magnesium chromium bromide (MgCrBr<sub>6</sub>) (R-3) | DFT-LDA | total magnetic moment per atom: 0.3 μB/atom
scheelite-type CaMoO<sub>4</sub> (I4<sub>1</sub>/a) | GGA-PBEsol | stiffness matrix element C44: 32.89 GPa | Poisson's ratio (Voigt–Reuss–Hill average): 0.307 | aggregate compressional wave velocity V<sub>P</sub>: 5.497 km/s | v<sub>t</sub> (polycrystal): 2.903 km/s | Debye temperature from elastic constants: 413.1 K; vs experiment: C44 36.9 GPa (tetragonal 4/m, single crystal), Poisson's ratio 0.29, longitudinal speed of sound 5.634 km/s (293 K, Hill average from single-crystal elastic constants), transverse speed of sound 3.06 km/s (293 K, Hill average from single-crystal elastic constants), Debye temperature 432.8 K (298 K, from elastic constants, Hill average from single-crystal elastic constants, ultrasonic pulse)
LiBS<sub>2</sub> (I-42d) | vdW-DF2 | Debye temperature from elastic constants: 571.6 K
intermetallic Au<sub>2</sub>Pd<sub>3</sub>In (P-6m2) | GGA-PBEsol | stiffness matrix element C33: 178.0 GPa | stiffness matrix element C44: 19.47 GPa | ħω_p (directional average): 4.725 eV | basal-plane Drude plasma energy ħω_p: 4.924 eV | Drude plasma energy ħω_p along the c axis: 4.299 eV | ρ<sub>0λ</sub> averaged over transport directions: 7.972 10⁻¹⁶ Ω m²
Y2InC (R-3m) | HSE06 hybrid DFT | calculated energy band gap: 0.0 eV
intermetallic Pt<sub>5</sub>Ag (P4/mmm) | r2SCAN meta-GGA | softest optical mode frequency at q = 0 (negative if unstable): 43.25 cm^-1
TaRh2In (Fm-3m) | HSE06 hybrid DFT | calculated energy band gap: 0.0 eV
silver gallium telluride (AgGaTe<sub>2</sub>) (I-42d) | PET-OMAD-S+D3(BJ) (machine-learned potential) (remark: without LO-TO splitting) | highest-frequency Γ mode without LO–TO splitting: 211 cm^-1
MgTiGa2 (P4/mmm), -0.8% uniaxial strain along [001] | r2SCAN meta-GGA | a: 4.085 Å | cell length c: 3.863 Å | density: 5.451 g cm⁻³ | mean nearest-neighbour distance: 2.811 Å | shortest Ti–X distance (X in the first shell): 2.811 Å | longest Ti bond length in the first coordination shell: 2.889 Å
HfNbC2 (R3m) | GGA-PBEsol | softest optical mode frequency at q = 0 (negative if unstable): 143.8 cm^-1
yttrium iridium phosphide (YIrP<sub>2</sub>) (I-4m2) | r2SCAN meta-GGA | cell volume per atom: 18 A^3/atom
intermetallic LiZr<sub>3</sub> (Cmcm) | optB88-vdW | formation energy per atom: 0.2 eV atom⁻¹
BaZnGa (P-6m2) | WC | calculated energy band gap: 0.0 eV
ordered GaP<sub>0.5</sub>Sb<sub>0.5</sub> (R3m) | r2SCAN meta-GGA (remark: without LO-TO splitting) | highest-frequency Γ mode without LO–TO splitting: 348 cm^-1
intermetallic PdAl<sub>2</sub> (Fm-3m) | TM | density of states N(E) averaged over approximately E<sub>F</sub> ± 0.4 eV: 0.410 states/eV per atom
Cd2ZnSe3 (I-4m2), at 1.5 GPa | vdW-DF3-opt1 | calculated energy band gap: 0.7 eV; vs experiment: Cd2ZnSe3 (alloy, P63mc) at ambient pressure: band gap 1.99 eV (295 K, photoluminescence)
In4NP2As (Pmm2) | TM | cell volume per atom: 23 A^3/atom
sodium thallium niobium oxide (Na<sub>2</sub>TlNbO<sub>4</sub>) (I-42m) | GGA-PBEsol | reciprocal of the direction-averaged inverse hole effective mass: 2.032 m_e
intermetallic NbRuIr<sub>2</sub> (P4/mmm) | TM | cell volume per atom: 15 A^3/atom
intermetallic MnGa<sub>4</sub> (Im-3m), ε<sub>biax</sub> = +2% in the (111) plane | r2SCAN meta-GGA | cell volume per atom: 18 A^3/atom
intermetallic NiCu<sub>3</sub>In<sub>2</sub> (P-3m1), ε<sub>biax</sub> = +1.2% in the (10-10) plane | r2SCAN meta-GGA (remark: without LO-TO splitting) | highest-frequency Γ mode without LO–TO splitting: 197 cm^-1
wolframite-type ScTaO<sub>4</sub> (P2/c), [010] axis strained uniaxially by -1% | GGA-PBEsol | calculated energy band gap: 4.1 eV
Ca6Se4S (C2) | DFT-LDA (remark: doubtful: it includes the strain energy of another functional's geometry) | formation energy per atom: -1.9 eV atom⁻¹
LuScCF<sub>2</sub> (C2/m) | rev-vdW-DF2 (remark: doubtful) | electron effective mass: 0.60 m_e